Task: estimate the mBEEF result for 2H-CSi (P63mc) (uniaxial strain ∥ [0001]: -4.5%).
Answer: average volume per atom 9.9 Å^3/atom
When unstrained CSi (P63mc) is measured, the volume is 10.34 Å³/atom (diffraction).

Q: What does PET-OMat-S (machine-learned potential) give for Ga3NiPt2Ti3 (P-62m)?
A: The wavenumber of the lowest-lying optical phonon at the Brillouin zone centre (negative if imaginary) is 87.50 cm⁻¹.

Task: estimate the GGA-PBEsol result for CaYCdAg (F-43m).
Answer: average volume per atom 24.4 Å^3/atom

Q: What does HSE give for AlGa4In2P7 (Imm2) (uniaxial strain ∥ [100]: -2%)?
A: The computed direct band gap is 2.049 eV.

Q: What does r²SCAN give for Pb3SnTe4 (C2/m)?
A: The ΔE_f is -0.45 eV atom⁻¹.

Task: estimate the r²SCAN result for Se3Ta2 (P21/m) (under biaxial strain of +2.4% in the (100) plane).
Answer: d_max from Ta to its first coordination shell 3.215 Å and lattice strain perpendicular to the (100) planes -1.032 %

Q: What does BEEF-vdW give for Ca2HN2 (C2/c)?
A: The density of states within about 0.4 eV of the Fermi energy is 0.384 states/eV per atom.

Task: estimate the GGA-PBEsol result for AlAsHNa (P63mc) (uniaxial strain ∥ [11-20]: -2%) (remark: without LO-TO splitting).
Answer: top zone-centre optical mode 1603 cm⁻¹

Task: estimate the MVS result for wurtzite MgTe.
Answer: computed band gap E_g 4.03 eV
Measurements on MgTe (P63mc) find a band gap of 3.49 eV (β, wurtzite, direct).

Task: estimate the HISS result for L12 CoNi3 (Pm-3m).
Answer: average volume per atom 11.1 Å^3/atom

Task: estimate the HSE06+D3(BJ) result for BrI3O4Y4 (Cm).
Answer: average volume per atom 21.9 Å^3/atom

Task: estimate the BKS (force field) result for pyrite-type O2Si (P = 3 GPa).
Answer: wavenumber of the lowest-lying optical phonon at the Brillouin zone centre (negative if imaginary) 307.9 cm⁻¹

Task: estimate the r²SCAN result for YbCo2 (Fd-3m) (+2% biaxial strain in the (001) plane).
Answer: average volume per atom 15.0 Å^3/atom
As measured, unstrained YbCo2 (Fd-3m) has a volume of 15.04 Å³/atom (diffraction).

Task: estimate the r2SCAN+rVV10 result for Ag7Co (Fmmm).
Answer: ΔE_f 0.13 eV atom⁻¹

Q: What does DD-r2SCANH give for BSe (P-3m1)?
A: The computed direct band gap is 4.158 eV.

Task: estimate the HSEsol result for TiGe2 (I4/mmm) (on the lattice of MoGe2).
Answer: density of states within about 0.2 eV of the Fermi energy 0.645 states/eV per atom and mean magnitude of the group velocity on the Fermi surface 5.825 10⁵ m/s

Task: estimate the HSE result for Pd2Ti (I4/mmm) (uniaxial strain ∥ [100]: +3%).
Answer: average volume per atom 15.1 Å^3/atom

Task: estimate the DFT-LDA result for AsGaInN (R3m).
Answer: average volume per atom 18.3 Å^3/atom

Task: estimate the HSE result for ordered Si0.5Sn0.25Ge0.25 (Cc) (uniaxial strain ∥ [001]: +1%).
Answer: a 8.181 Å, unit-cell edge length b 8.152 Å, c 7.097 Å, density 4.268 g cm⁻³, avg. NN distance r_NN 2.437 Å and min. Ge–1NN distance 2.415 Å

Q: What does HSE give for MoSiV (Ima2) (remark: doubtful: it includes the strain energy of another functional's geometry)?
A: The ΔE_f is -0.42 eV atom⁻¹.

Q: What does WC give for YZr3N4 (Pm-3m)?
A: The average volume per atom is 12.3 Å^3/atom.

Task: estimate the PET-OMat-S (machine-learned potential) result for Al4YZr (F-43m).
Answer: ΔE_f -0.52 eV atom⁻¹

Q: What does DFT-LDA give for O2Pb (Pnnm) (P = 3 GPa) (remark: without LO-TO splitting)?
A: The top zone-centre optical mode is 654 cm⁻¹.
Experiment gives O2Pb (P42/mnm) at ambient pressure a highest zone-centre phonon of 653 cm⁻¹ (Raman).

Q: What does r2SCAN+D3(BJ)-ATM give for AlLa2O6Sc (P-6m2)?
A: The ΔE_f is -3.14 eV atom⁻¹.